B2 PdZn (#221); PBEsol (remark: without LO-TO splitting); ω_max(Γ) 202 cm^-1
In4Se3S (Pm-3m), +3% uniaxial strain along [111], other dimensions held; PET-OMat-S (machine-learned potential) (remark: without LO-TO splitting); ω_max(Γ) 120 cm^-1
Zn3Mn (#221); PBEsol (remark: not the ground state; without LO-TO splitting); ω_max(Γ) 247 cm^-1
zirconia (ZrO2) (#137); PBE (remark: without LO-TO splitting); ω_max(Γ) 620 cm^-1; vs measured: highest zone-centre phonon 648 cm⁻¹ (tetragonal, powder, Raman spectroscopy)
TaNb2BiO10 (Amm2); PET-OMat-S+D3(BJ) (machine-learned potential) (remark: without LO-TO splitting); ω_max(Γ) 937 cm^-1
delafossite CuInO2 (R-3m), +2.25% biaxial strain in the (11-20) plane, other dimensions held; PBEsol (remark: without LO-TO splitting); ω_max(Γ) 602 cm^-1; vs measured: unstrained CuInO2 (3-layer polytype, R-3m): highest zone-centre phonon 678 cm⁻¹ (powder, Raman)
Hf3Si3N8 (#174); PBE (remark: without LO-TO splitting); ω_max(Γ) 942 cm^-1
carbon (C) (#166), -2% equibiaxial strain in (0001); GFN1-xTB (tight binding) (remark: without LO-TO splitting); ω_max(Γ) 1631 cm^-1; vs measured: unstrained C (diamond, Fd-3m): highest zone-centre phonon 1332 cm⁻¹ (single crystal, Raman)
Zn2CdO3 (#36), +3% equibiaxial strain in (001); PET-OMat-S+D3(BJ) (machine-learned potential) (remark: without LO-TO splitting); ω_max(Γ) 496 cm^-1
zinc-blende CdTe (F-43m), -3% uniaxial strain along [111]; LDA (remark: without LO-TO splitting); ω_max(Γ) 158 cm^-1; vs measured: unstrained CdTe (F-43m): highest zone-centre phonon 141 cm⁻¹ (Raman scattering)
ordered Sn0.5Ge0.5Te (#166), +2.4% equibiaxial strain in (0001); LDA (remark: without LO-TO splitting); ω_max(Γ) 141 cm^-1
L10 NiFe; EAM (force field) (remark: without LO-TO splitting); ω_max(Γ) 297 cm^-1